DFT results

formula, symmetry, functional, modulus of elasticity in shear [GPa], tensile modulus [GPa], Poisson's ratio, D_calc [g/cc], bulk modulus −V(∂P/∂V) [GPa], A^U, experiment
TiFeIn5, P4/mmm, DFT-r2SCAN, 31.4, 81.9, 0.31, 7.74, 69.6, 0.20, -
NH4MnAs3S6, R3, DFT-r2SCAN, 12.5, 31.4, 0.26, 2.96, 19.8, 1.5, -
AgMnCr4Se8, F-43m, DFT-r2SCAN, 21.2, 58.0, 0.37, 5.49, 72.9, 0.12, -
Y2MgAg3, P-3m1, DFT-r2SCAN, 21.2, 57.9, 0.36, 6.58, 70.0, 0.15, -
Ca2MgAl2Si3O12, P-1, DFT-r2SCAN, 80.3, 200, 0.25, 3.36, 128, 0.27, -
K3NaRu2O8, C2/c, DFT-r2SCAN, 17.4, 43.7, 0.26, 3.38, 29.1, 0.56, -
SrHPO3·H2O, P2_1/c, r²SCAN+rVV10, 11.3, 31.3, 0.38, 3.05, 41.3, 23, -
Ca2PtAu3Ga4, P-4m2, DFT-r2SCAN, 23.7, 65.5, 0.38, 9.60, 88.0, 0.41, -
BaEu2NiO5, Immm, r²SCAN+U, 65.4, 169, 0.29, 7.53, 133, 0.61, -
rock-salt chromium mononitride, -, DFT-r2SCAN, 194, 468, 0.21, 6.17, 268, 0.26, "Young's modulus 400 GPa (B1-NaCl), density 6.14 g/cm³ (fcc), bulk modulus 257 GPa (powder, 300 K, synchrotron X-ray diffraction in a large-volume press); CrN (Fm-3m): Poisson's ratio 0.22 (film)"
AgGa4Al3, C2/m, DFT-r2SCAN, 15.3, 42.0, 0.38, 5.65, 42.7, 7.6, -
L10 CrPt, P4/mmm, DFT-r2SCAN, 130, 319, 0.23, 14.4, 196, 0.41, -